Calculated properties

r2SCAN+rVV10 predicts that Tm2SnTe in I41/amd has a formation energy from the elements of -1.2 eV/atom.

r²SCAN predicts that the (010) facet of triclinic Fe3Ga3Si2 in P-1 has a surface formation energy of 1.3 J/m².

an optimally tuned hybrid (PBE-based) gives tetragonal ordered MgSe0.5S0.5 in P-4m2 a tuned fraction of short-range exact exchange of 43.4 % and a WF spread Ω for the orbital used to tune the hybrid of 2.14 Å².

r²SCAN gives monoclinic Ag2Zn2TeO6 in C2/m a volume per atom of 14 Å³/atom.

r²SCAN gives the (20-21) facet of hexagonal ZrIrSn in P-62m a surface formation energy of 1.5 J/m².

the study of adsorption in HSE06 (starting from r2SCAN's structures) predicts that the (001) facet of tetragonal SmCoB in P4/nmm has an E_ads(H) from HSE06 of -0.69 eV, an E_ads(N) from HSE06 of -2.29 eV and an E_ads(H) − E_ads(N) (HSE06) of 1.59 eV.

r²SCAN gives half-Heusler MnAuSn a maximum atomic magnetic moment μ_max of 4.25 μ_B, a saturation magnetization of 0.77 T, a magnitude of the spin polarization at the Fermi level of 25 % and a magnetic energy difference ΔE = E_other − E_FM (lowest-energy other order) of 114 meV per magnetic atom. Experiment gives it an ordered moment of 3.8 μB (for Mn) and a saturation moment per atom of 1.267 μB (saturation magnetisation).

r²SCAN predicts that cubic ZrP in Fm-3m has a magnetic moment per atom of 0.0 μB/atom.

r²SCAN predicts that monoclinic BaMn2O4 in P2_1/m has a maximum atomic magnetic moment μ_max of 3.23 μ_B, a saturation magnetization of 0.00 T and a magnetic energy difference ΔE = E_other − E_FM (lowest-energy other order) of -106 meV per magnetic atom.

r2SCAN+rVV10 gives tetragonal Sr3Ga2O6 in I4/mmm a volume per atom of 14 Å³/atom.

HSE06, as a correction to r2SCAN predicts that the (010) facet of monoclinic SbAsSe3 in P2_1/c has an ionization energy (HSE06) of 5.76 eV and an electron affinity χ calculated with HSE06 of 3.74 eV.

r2SCANh predicts that PbIn8Ga16Al6SiO48 in C2 (no spin) has a formation energy from the elements of -2.2 eV/atom.

r²SCAN predicts that orthorhombic Ti2S in Pnnm has a volume per atom of 15 Å³/atom. Measurements on it find a volume of 14.72 Å³/atom (diffraction).

r2SCAN+U predicts that triclinic Lu16Cu15MoO48 in P-1 has a modulus of rigidity (G) of 65 GPa and an elastic modulus of 171 GPa.

HSE06 gives matlockite-type BaBrF a calculated minimum direct band gap of 6.09 eV. Experimentally, BaBrF (P4/nmm) has an optical gap of 7.6 eV (excitation spectrum threshold).

the study of a defect (r2SCAN+rVV10, along one configuration coordinate) gives Fe replacing Sb in orthorhombic ordered Sb2Se1.5S1.5 in Pmc2_1 a defect emission linewidth (FWHM) at room temperature of 0.27 eV and a defect Huang-Rhys factor S of 11.0.